r²SCAN predicts that Ir3Te2 (No. 155) (lattice parameters set to Pt3Te2 values) has a DOS within ~0.2 eV of E_F of 0.696 states/eV per atom.

HSE gives HgTlN3O6 (R3) (remark: doubtful) a harmonic average of the effective mass of holes over crystal directions of 1.342 m_0.

N12 gives C4H5IN2O (P-1) (remark: doubtful) an effective mass of electrons of 1.57 m_0.

GGA-PBEsol gives MnNi3Pd3Pt (No. 115) (remark: doubtful) a net magnetization of 0.8 μ_B/atom.

In experiments on BiBrS (Pnma), the volume is 26.00 Å³/atom (diffraction). rev-vdW-DF2 predicts that BiBrS (No. 156) has a cell volume per atom of 30 Å^3/atom.

GGA-PBEsol gives CaO8Sb2Sn (No. 12) (remark: doubtful: it relaxed to a cell whose proportions differ from the given one's by over 8%) an effective mass of electrons of 0.24 m_0.

PET-MAD-S 1.6 (machine-learned potential) gives Al6HfTiTl4 (No. 121) a heat of formation of 0.0 eV atom⁻¹.

Stillinger-Weber (force field) gives Cd2SSe3Zn2 (No. 156) a lowest zone-center optical phonon frequency (negative if imaginary) of 51.88 cm^-1.

HSE gives Au2KPSe4 (No. 23) a cell volume per atom of 30 Å^3/atom.

r²SCAN gives BaLuO8P2 (No. 164) (pressurized to 2 GPa) a unit-cell parameter a of 5.320 Å, a c of 7.454 Å, a density of 4.564 g/cm3, a mean distance to the closest neighbouring atom of 1.690 Å, a smallest first-neighbour distance of oxygen of 1.528 Å and a distance from O to its farthest first-shell neighbor of 1.530 Å.

HSE predicts that OSrTeZn (No. 186) has a calculated direct band gap of 2.974 eV.

revTPSS gives Al2BaO6Sn (No. 123) a DOS within ~0.2 eV of E_F of 0.191 states/eV per atom.

vdW-DF3-opt2 predicts that BaGe2Ni (No. 63) has a DOS within ~0.2 eV of E_F of 0.637 states/eV per atom.

DFT-LDA gives LaP (No. 225) (lattice parameters set to AmP values) (remark: without LO-TO splitting) a top zone-centre optical mode of 254 cm^-1.

PET-OMat-S (machine-learned potential) gives CeCoSb2 (No. 129) (biaxially strained by -0.8% in the (110) plane) a cell volume per atom of 23 Å^3/atom.

When GaZr (I41/amd) is measured, the volume is 19.20 Å³/atom (diffraction). GGA-PBEsol predicts that GaZr (No. 63) has a cell volume per atom of 19 Å^3/atom.

HSE gives GeO6PbSe (No. 149) a calculated direct band gap of 3.770 eV.

DFT-LDA predicts that AuCo4Cu5Hf6 (No. 38) (pressurized to 12 GPa) has a DOS within ~0.4 eV of E_F of 0.691 states/eV per atom.

HSE gives Al6CuNiRh4 (No. 12) an incompressibility of 187 GPa.

r²SCAN+D3(BJ) predicts that GaAl2B5N8 (P3m1) has a unit-cell parameter a of 2.729 Å, a c of 26.91 Å, a density of 2.773 g/cm3 and a mean distance to the closest neighbouring atom of 1.612 Å.

SevenNet-l3i5 (machine-learned potential) predicts that Cr2N5Ti2V (No. 160) has a heat of formation of -1.1 eV atom⁻¹.

HSE gives ordered AlP0.5As0.5 (No. 123) a calculated band gap of 0.0 eV.

HSE gives AlNi8 (No. 139) (remark: doubtful) a cell volume per atom of 11 Å^3/atom.

Experimentally, OTi3 (P-31c) at ambient pressure has a volume of 13.72 Å³/atom (diffraction). PET-MAD-S 1.6 (machine-learned potential) gives OTi3 (No. 155) (pressurized to 4 GPa) a cell volume per atom of 13 Å^3/atom.